First-principles data

We ran MS2 on MoNbGe2Si2 in #22 and found that its theoretical band gap is 0.0 eV.
When iron cobalt silicide (FeCo2Si) in #225 (biaxial ε_∥ = +0.5%, (001) plane) is calculated with DFT-PBEsol (remark: doubtful), the density of states within about 0.2 eV of the Fermi level is 0.873 states/eV per atom and the spin polarisation near the Fermi level is -57.06 %.
We ran DFT-r2SCAN on delafossite GaAgO2 in #166 and found that its density is 7.231 g/cm³, its mean distance to the nearest neighbour is 2.024 Å, its lattice constant a is 2.991 Å, its lattice constant c is 18.63 Å and its mean distance from the Ga site to its 6 nearest neighbours is 1.999 Å. Experiment gives it a = 2.989, c = 18.523 Å (3-layer polytype, powder XRD).
When Zn5Cd2S6Se in #160 is calculated with DFT (LDA), the theoretical smallest direct gap is 0.629 eV.
We ran DFT (LDA) on potassium chloride (KCl) and found that its shear modulus (Hill average) is 12.01 GPa, its Young's modulus (Hill average) is 31.10 GPa, its elastic constant C11 is 62.08 GPa, its elastic constant C12 is 6.84 GPa and its elastic constant C44 is 6.34 GPa. As measured, it has a shear modulus of 9.47 GPa (300 K, isotropic average from single-crystal constants), a Young's modulus of 25 GPa (cubic, polycrystal, 293 K), a C11 of 40.95 GPa (adiabatic), a C12 of 6.6 GPa (300 K) and a C44 of 6.25 GPa (single crystal, 293 K, ultrasonic).
When K5Cl4I in #123 is calculated with DFT-PBE, the density is 2.215 g/cm³, the mean distance to the nearest neighbour is 3.248 Å, the lattice constant a is 9.274 Å, the lattice constant c is 4.046 Å and the mean distance from the K site to its first shell of neighbours is 3.348 Å.
We ran DFT-PBEsol on the Li-In compound Li3In in #225 and found that its density is 3.151 g/cm³, its mean distance to the nearest neighbour is 2.853 Å, its lattice constant a is 6.588 Å and its mean distance from the In site to its 8 nearest neighbours is 2.853 Å.
When InSc2AlN4 in P-4m2 (+0.75% biaxial strain in the (001) plane) is calculated with DFT-PBEsol, the strain normal to the (001) plane is -1.262 %.
We ran DFT (LDA) on AlB2N3 in #8 and found that its volume is 9 Å³/atom.
We ran DFT-PBE on the Cu-Co compound CuCo3 in #187 and found that its energy of formation is 0.1 eV/atom.
We ran DFT-PBE on Ga4In4P5As3 in #8 (uniaxial [010] strain of +1.6%, laterally clamped) and found that its mean distance to the nearest neighbour is 2.482 Å, its shortest distance from As to its first shell of neighbours is 2.500 Å and its longest distance from As to its first shell of neighbours is 2.643 Å.
When Co3ZnN in Pm-3m is calculated with PET-OMat-S (machine-learned potential), the lowest optical phonon at the zone centre (negative if imaginary) is 167.8 cm⁻¹.
When hafnium titanium vanadium oxide (HfTiV2O8) in #8 is calculated with PET-OMat-S (machine-learned potential), the volume is 12 Å³/atom.
When Co3Pt2 in C2/m is calculated with DFT (LDA), the density of states within about 0.2 eV of the Fermi level is 1.038 states/eV per atom, the spin polarisation near the Fermi level is -54.46 % and the largest spin moment on one atom is 1.714 μB.
When B2AsSb in P-4m2 is calculated with GW (G₀W₀@PBE), the theoretical band gap is 1.3 eV.
We ran DFT-PBEsol on the Ni-Al compound NiAl2 in #71 (biaxial ε_∥ = -2.4%, (001) plane) and found that its density of states within about 0.2 eV of the Fermi level is 0.283 states/eV per atom, its mean Fermi velocity is 7.428 10⁵ m/s, its energy relative to the unstrained cell is 5.910 meV/atom and its mean in-plane stress, positive in tension is -2.616 GPa.
When niobium molybdenum nitride (Nb2MoN3) in #187 is calculated with LAK, the density of states within about 0.4 eV of the Fermi level is 0.342 states/eV per atom.
We ran r²SCAN+rVV10 on KLiH2O2 in Pm (-3% biaxial strain in the (100) plane) and found that its theoretical band gap is 3.4 eV.
We ran DFT-PBE on Zn2Mg2TeSe3 in #42 (biaxial ε_∥ = -1.5%, (001) plane) and found that its hole mass (harmonic mean over directions) is 0.357 m_e, its energy relative to the unstrained cell is 2.199 meV/atom and its mean in-plane stress, positive in tension is -0.861 GPa.
When Sn2CTe2 in #139 is calculated with DFT-PBE (remark: doubtful: it includes the strain energy of another functional's geometry), the energy of formation is 0.6 eV/atom.
We ran DFT-HSE06 on rhombohedral KNbO3 in R3m and found that its theoretical band gap is 3.8 eV.
When BaPbO3 in Imma is calculated with vdW-DF2, the energy of formation is -2.1 eV/atom.
When hafnium zirconium nitride (HfZrN2) in #156 is calculated with PET-MAD-S 1.6 (machine-learned potential), the volume is 12 Å³/atom.
When CdMg5S6 in Cmm2 is calculated with rev-vdW-DF2, the volume is 20 Å³/atom.
We ran WC on a 2D form of GeSe (under an in-plane biaxial strain of +0.75%) and found that its hole mass (harmonic mean over directions) is 0.235 m_e.
When Co3Nb3Ge2Si in #189 (biaxial ε_∥ = -3%, (10-10) plane) is calculated with DFT-PBEsol, the volume is 13 Å³/atom.
When Pd3PtGe2Si2 in #6 (P = 6 GPa) is calculated with DFT (LDA), the density of states within about 0.2 eV of the Fermi level is 0.239 states/eV per atom.
When L10 FeNi (biaxial ε_∥ = +3%, (100) plane) is calculated with DFT-PBEsol, the volume is 11 Å³/atom. In the lab, unstrained FeNi (P4/mmm) shows a volume of 11.49 Å³/atom (diffraction).
When Ta5As4 in I4/m is calculated with AM05, the volume is 18 Å³/atom. In experiments on it, the volume is 18.29 Å³/atom (diffraction).
We ran DFT-PBEsol on aluminum gallium oxide (AlGa3O6) in #146 (biaxial ε_∥ = +1.5%, (0001) plane) and found that its mean electron mass is 0.24 m_e.
We ran DFT-PBEsol on Ru4GeSi3 in R3 (-1.2% uniaxial strain along [0001]) and found that its volume is 13 Å³/atom.
We ran DFT-PBEsol on zirconium titanium nitride (ZrTi4N5) in #87 (uniaxial [100] strain of -4.5%, laterally clamped) and found that its density of states within about 0.2 eV of the Fermi level is 0.394 states/eV per atom, its energy relative to the unstrained cell is 41.44 meV/atom and its uniaxial stress, positive in tension is -32.32 GPa.